Nb1 O4 Y1 in #4, (001) biaxial strain, ε = -3% by vdW-DF-cx -> theoretical smallest direct gap 2.952 eV [observed: unstrained Nb1 O4 Y1 (C2/c): band gap = 4.1 eV (powder, absorption edge and luminescence excitation)]
S1 Se2 Y2 in #187, (0001) biaxial strain, ε = +2% by HSE06@PBE -> theoretical smallest direct gap 2.566 eV
antimonselite (Sb₂Se₃), (100) biaxial strain, ε = -2.25% by HSE06@PBE -> theoretical smallest direct gap 1.295 eV [observed: unstrained Sb2Se3 (orthorhombic, Pnma): smallest direct gap = 1.17 eV (298 K)]
MgZn3S3Te in P3m1, -1.5% uniaxial strain along [11-20] by PBE+D3(BJ) -> theoretical smallest direct gap 0.303 eV
C7 Si6 Sn1 in #160 by GFN1-xTB (tight binding) -> theoretical smallest direct gap 2.636 eV
In2SeS in R3m by DFT-HSE06 -> theoretical smallest direct gap 1.227 eV
Al1 N1 by GW (G0W0@PBE) -> theoretical smallest direct gap 5.663 eV [observed: band gap = 6.02 eV (298 K, direct)]
CdGa2S4 in Fd-3m by B3LYP -> theoretical smallest direct gap 3.070 eV [observed: CdGa2S4 (thiogallate, I-4): smallest direct gap = 3.25 eV (300 K, forbidden transition, optical)]
MgLa2TiO6 in P21/c by rVV10 -> theoretical smallest direct gap 3.168 eV
Ga3 In1 O6 in #8 by PBE0@PBE -> theoretical smallest direct gap 3.606 eV [observed: In0.5Ga1.5O3 (alloy, monoclinic beta-Ga2O3 type (dominant), C2/m): band gap = 4.55 eV (film)]
tetragonal SrZrO₃ by optB86b-vdW -> theoretical smallest direct gap 3.724 eV
Ag1 Cu1 S1 in #63, (010) biaxial strain, ε = -1.2% by DFT-HSE06 (remark: doubtful: the step to a band edge, which was taken from another method's bands, may not hold here) -> theoretical smallest direct gap 0.921 eV [observed: unstrained Ag1 Cu1 S1 (room-temperature orthorhombic (beta), Cmc21): band gap = 0.9 eV (optical diffuse reflectance)]